Q: What does r2SCAN meta-GGA give for Ge substituting for Sn in A15 Zr3Sn (Pm-3n) (1 in 8)?
A: The unit-cell edge length a is 5.616 Å, the mean distance between the dopant and its 12 nearest neighbours is 3.076 Å and the volumetric strain based on volume per atom is -1.015 %.

Task: estimate the DFT (PBE) result for ZnS (Cm, monoclinic).
Answer: unit-cell edge length a 6.666 Å, unit-cell parameter b 3.849 Å and length of lattice vector c 15.89 Å

Task: estimate the r2SCAN meta-GGA result for Fe-site Co in orthorhombic FeTe2 (dopant: Co, 25%).
Answer: unit-cell edge length a 5.273 Å, unit-cell parameter b 6.243 Å, length of lattice vector c 3.883 Å, mean distance between the dopant and its 6 nearest neighbours 2.577 Å and volumetric strain based on volume per atom 0.772 %

Q: What does DFT (PBEsol) give for Sn-site In in SnCoO2 (R-3m, rhombohedral) (sublattice concentration 1/7)?
A: The unit-cell edge length a is 2.960 Å, the length of lattice vector c is 19.03 Å, the mean distance between the dopant and its 2 nearest neighbours is 2.271 Å and the volumetric strain based on volume per atom is -0.448 %.

Task: estimate the DFT (PBE) result for ZrHfCN (R3m).
Answer: unit-cell edge length a 3.269 Å and length of lattice vector c 16.04 Å

Task: estimate the DFT (PBE) result for beta-BiF3.
Answer: unit-cell edge length a 6.553 Å, unit-cell parameter b 7.116 Å, length of lattice vector c 5.105 Å, density 7.420 g/cm3, average distance from each atom to its closest neighbor 2.328 Å and minimum nearest-neighbour distance 2.264 Å
Experiment gives it a = 6.56, b = 7.017, c = 4.845 Å (powder XRD, on the paper's own axes). Experiment gives BiF3 (cubic, Fm-3m) a density of 8.3 g/cm³ (298 K).

Task: estimate the DFT (PBEsol) result for ordered NbAs0.5P0.5 (Imm2, orthorhombic).
Answer: unit-cell edge length a 3.355 Å, unit-cell parameter b 3.403 Å and length of lattice vector c 11.45 Å

Q: What does DFT (PBEsol) give for LaCu2Si2 (I4/mmm, tetragonal)?
A: The unit-cell edge length a is 4.119 Å, the length of lattice vector c is 9.838 Å, the density is 6.410 g/cm3, the average distance from each atom to its closest neighbor is 2.557 Å and the minimum nearest-neighbour distance is 2.408 Å.
As measured, LaCu2Si2 (I4/mmm) has a = 4.152, c = 9.932 Å (ThCr2Si2 type, powder, 300 K, X-ray diffraction).

Task: estimate the r2SCAN meta-GGA result for O substituting for N (next to 3 Mg and 1 Sn) in MgSnN2 (R3m) (1 in 14).
Answer: unit-cell edge length a 3.421 Å, length of lattice vector c 16.75 Å, mean distance between the dopant and its 4 nearest neighbours 2.094 Å and volumetric strain based on volume per atom 0.661 %

Task: estimate the rev-vdW-DF2 result for CaSiTe3 (R3m).
Answer: unit-cell edge length a 3.975 Å, length of lattice vector c 31.98 Å, density 5.134 g/cm3, average distance from each atom to its closest neighbor 2.910 Å and mean interlayer distance 10.66 Å

Q: What does DFT (PBEsol) give for Mg-site Cd in MgLu2S4 (I41/amd, tetragonal) (sublattice concentration 1/4)?
A: The unit-cell edge length a is 7.699 Å, the length of lattice vector c is 10.88 Å, the mean distance between the dopant and its 4 nearest neighbours is 2.517 Å and the volumetric strain based on volume per atom is 0.666 %.

Task: estimate the DFT (PBEsol) result for AgCuAl2 (Pmmm, orthorhombic).
Answer: unit-cell edge length a 2.773 Å, unit-cell parameter b 3.058 Å, length of lattice vector c 6.904 Å, density 6.392 g/cm3, average distance from each atom to its closest neighbor 2.626 Å and minimum nearest-neighbour distance 2.577 Å

Task: estimate the rev-vdW-DF2 result for ordered Mo0.5W0.5Se2 (P-6m2, hexagonal).
Answer: unit-cell edge length a 3.303 Å and length of lattice vector c 13.06 Å

Task: estimate the rev-vdW-DF2 result for Fe-site Ga in CdI2-type FeI2 (sublattice concentration 1/8).
Answer: unit-cell edge length a 3.990 Å, length of lattice vector c 6.627 Å, mean distance between the dopant and its 6 nearest neighbours 2.864 Å and volumetric strain based on volume per atom 1.514 %

Q: What does DFT (PBEsol) give for InGa2AsSb2 (Cm, monoclinic)?
A: The unit-cell edge length a is 14.34 Å, the unit-cell parameter b is 4.315 Å and the length of lattice vector c is 12.18 Å.

Q: What does DFT (PBEsol) give for cattierite (CoS2)?
A: The unit-cell edge length a is 5.397 Å, the density is 5.199 g/cm3, the average distance from each atom to its closest neighbor is 2.206 Å and the minimum nearest-neighbour distance is 2.183 Å.
Experimentally, it has a = 5.52 Å (pyrite type) and a density of 4.811 g/cm³ (pyrite type, X-ray density).

Task: estimate the DFT (PBEsol) result for Te-site Bi (site 3 of 4) in Cd3SeTe2 (P3m1, trigonal) (sublattice concentration 1/12).
Answer: unit-cell edge length a 4.485 Å, length of lattice vector c 22.23 Å, mean distance between the dopant and its 4 nearest neighbours 2.824 Å and volumetric strain based on volume per atom 0.290 %

Q: What does DFT (PBE) give for Bi-site Zn in DyBi2O4Cl (P4/mmm, tetragonal) (sublattice concentration 1/8)?
A: The unit-cell edge length a is 3.880 Å, the length of lattice vector c is 9.040 Å, the mean distance between the dopant and its 4 nearest neighbours is 2.036 Å and the volumetric strain based on volume per atom is -1.809 %.

Task: estimate the DFT (PBEsol) result for Ti3Pd5 (P4/mmm, tetragonal).
Answer: unit-cell edge length a 3.259 Å and length of lattice vector c 11.34 Å
In the lab, it shows a = 3.263, c = 11.436 Å (tetragonal tP8).

Task: estimate the DFT (PBEsol) result for a sheet of LiO4Br.
Answer: unit-cell edge length a 4.408 Å and vertical height h between the lowest and highest atoms 1.902 Å

Q: What does DFT (PBEsol) give for ilmenite CdSnO3?
A: The unit-cell edge length a is 5.493 Å, the length of lattice vector c is 14.99 Å, the density is 7.098 g/cm3, the average distance from each atom to its closest neighbor is 2.095 Å and the mean separation ⟨d⟩ between cadmium and its 6 closest neighbors is 2.344 Å.
As measured, it has a = 5.453, c = 14.96 Å (ilmenite, 298 K). As measured, CdSnO3 (perovskite type, Pnma) has a density of 7.615 g/cm³ (X-ray cell volume).

Task: estimate the r2SCAN meta-GGA result for Cd5ZnS6 (P3m1, trigonal).
Answer: unit-cell edge length a 4.095 Å and length of lattice vector c 20.17 Å

Task: estimate the r2SCAN meta-GGA result for Se substituting for Sb in CuAu-ordered Ga2AsSb (P-4m2) (1 in 8).
Answer: unit-cell edge length a 4.170 Å, length of lattice vector c 5.911 Å, mean distance between the dopant and its 4 nearest neighbours 2.586 Å and volumetric strain based on volume per atom -0.085 %

Q: What does DFT (PBEsol) give for Ta substituting for Nb in NbO2 (I41/a) (1 in 8)?
A: The unit-cell edge length a is 9.602 Å, the length of lattice vector c is 5.993 Å, the mean distance between the dopant and its 6 nearest neighbours is 2.023 Å and the volumetric strain based on volume per atom is 0.083 %.